Simulation summary

Crystal & Symmetry & Case & Method & Remark & Result & experiment \\
\hline
HfAu$_{2}$Al & No. 194 & - & DFT-r2SCAN & - & unit cell dimension a 4.410 Å; lattice constant c 8.645 Å; ρ 13.67 g cm⁻³; mean distance to the closest neighbouring atom 2.721 Å; minimum atomic pair distance r$_{min}$ 2.661 Å & - \\
MnIr$_{3}$Al$_{2}$ & No. 123 & - & DFT-PBEsol & - & DOS near E$_{F}$ (about ±0.4 eV) 0.419 states/eV per atom; maximum local spin moment 3.386 Bohr magnetons & - \\
ordered In$_{0.8}$Ga$_{0.2}$P$_{0.2}$As$_{0.8}$ & No. 8 & - & MACE-MPA-0 (machine-learned potential) & - & E$_{form}$ -0.26 eV per atom & - \\
MoP & No. 156 & Sb substitutional on Mo, sublattice concentration 1/18 & DFT-r2SCAN & - & unit cell dimension a 3.273 Å; lattice constant c 3.194 Å; average distance from the dopant site to its 6 nearest neighbors 2.618 Å; change in average atomic volume 2.744 % & - \\
CuAsO2 & P-1 & sheet, 1 layer & r²SCAN+D3(BJ) & - & ionization potential 4.53 eV & - \\
Ga$_{3}$SeS$_{2}$ & No. 8 & - & HSE06+D3(BJ) & - & conduction-band effective mass 0.20 m0 & - \\
Zr2Nb5C3 & R-3m & - & DFT-r2SCAN & - & unit cell dimension a 3.152 Å; lattice constant c 53.65 Å & - \\
ScNbCo$_{4}$ & No. 216 & - & SG4 & - & DOS near E$_{F}$ (about ±0.4 eV) 1.280 states/eV per atom & - \\
B2 YIn & No. 221 & neutral Y antisite on the In site, 32 atoms per supercell & DFT-r2SCAN & - & DOS near E$_{F}$ (about ±0.4 eV) 0.707 states/eV per atom & - \\
tetragonal Pt$_{3}$Al & No. 127 & - & DFT-PBEsol & - & E$_{form}$ -0.72 eV per atom & formation enthalpy = -280 kJ/mol (quoted from the de Boer 1988 and Pretorius 1991 compilations) \\
RbNaTlBi & - & (11-20) film, about 11 Å thick (on the ordered crystal's own axes) & TM & - & conduction band minimum below the vacuum level 2.34 eV & - \\
YCu$_{2}$Zn & No. 62 & - & MACE-MPA-0 (machine-learned potential) & - & volume per atom 17.2 Å³ per atom & - \\
Sb$_{2}$S$_{3}$ & No. 11 & atomically thin sheet, 3L & DFT (LDA) & - & ionization potential 5.12 eV & - \\
CuHgSI & Pna21 & (010) surface, 4.2 Å film & HISS & - & calculated minimum direct band gap 3.537 eV & - \\
Co3NiCu2 & Pm & - & DFT-r2SCAN & - & net magnetic moment μ 1.05 μ_B/atom & - \\
La$_{2}$NiAu$_{2}$ & No. 12 & - & DFT-PBEsol & - & volume per atom 23.3 Å³ per atom & - \\
Sc$_{2}$Ti$_{2}$Ni$_{7}$Pd$_{5}$ & No. 121 & - & vdW-DF3-opt1 & - & DOS near E$_{F}$ (about ±0.4 eV) 0.764 states/eV per atom & - \\
Cd3Hg2Zn2S7 & R3m & P substituting for S (next to 3 Cd and 1 Hg), 14.3% P & GAM & doubtful & net μ$_{spin}$ per cell 0.353 Bohr magnetons; maximum local spin moment 0.148 Bohr magnetons & - \\
Pt$_{3}$Au$_{2}$Cu$_{4}$ & No. 12 & neutral Pt monovacancy (next to 3 Au, 6 Cu and 3 Pt), 36-atom cell, chemical potentials of the pure elements & DFT-PBEsol & - & E$_{form}$ 1.14 eV & - \\
MoP2 & Cmc21 & Sb substituting for Mo, 1 in 12 & DFT-HSE06 & - & energy of substitution 5.70 eV & - \\
LaNb2O6 & C2/m & (110) surface, 11.0 Å film & DFT-r2SCAN & doubtful: the reference from which the result counts may be unsound & surface formation energy 0.75 J/m^2 & - \\
SnP$_{2}$O$_{6}$F$_{2}$ & No. 147 & Si substitutional on P, sublattice concentration 1/6 & HSE06+D3(BJ) & - & calculated widest band gap in the vicinity of the Fermi level 5.070 eV; calculated E$_{gap}$ (HOMO-LUMO) 1.383 eV; net μ$_{spin}$ per cell 1 Bohr magnetons; maximum local spin moment 0.288 Bohr magnetons & - \\
Pb2TeS & Pmmm & - & PET-OMat-S (machine-learned potential) & - & volume per atom 31.3 Å³ per atom & - \\
IrPTe & Pmn21 & (100) surface, 9.6 Å film & WC & - & WF 4.86 eV & - \\
AgCuZn$_{2}$ & No. 119 & - & DFT-HSE06 & - & DOS near E$_{F}$ (about ±0.4 eV) 0.187 states/eV per atom & - \\
Ba3ZrRu2O9 & P63/mmc & Cl substituting for O (next to 2 Ru), 1 in 18 & rMS-RPBEl & doubtful: it includes the strain energy of another functional's geometry & energy of substitution 1.98 eV & - \\
LaCu$_{7}$O$_{12}$ & No. 204 & neutral La antisite on the Cu site (6-fold site), 40 atoms per supercell & PBEsol+DMFT & - & maximum PM-phase persistent d-shell moment 0.143 Bohr magnetons; largest instantaneous d-shell magnetic moment 0.994 Bohr magnetons & - \\
ordered CdPbP$_{0.5}$As$_{1.5}$ & No. 5 & - & SevenNet-0 (machine-learned potential) & - & volume per atom 30.5 Å³ per atom & - \\
La$_{4}$Zn$_{3}$Si$_{5}$ & No. 187 & In substitutional on Zn (site 2 of 2), sublattice concentration 1/9 & DFT-HSE06 & doubtful & energy of substitution 0.27 eV & - \\
ordered Sn$_{0.125}$Ge$_{0.75}$Si$_{0.125}$ & No. 8 & - & DFT-r2SCAN & - & unit cell dimension a 26.70 Å; b lattice parameter 4.072 Å; lattice constant c 7.058 Å & - \\
Ag$_{4}$Zn$_{2}$Al & No. 65 & neutral Zn monovacancy, 28 atoms per supercell & DFT-PBEsol & doubtful & DOS near E$_{F}$ (about ±0.4 eV) 0.302 states/eV per atom & - \\
rhombohedral LaCuO$_{3}$ & - & neutral Cu monovacancy, 40 atoms per supercell & PBEsol+DMFT & - & maximum PM-phase persistent d-shell moment 0.072 Bohr magnetons; largest instantaneous d-shell magnetic moment 0.937 Bohr magnetons & - \\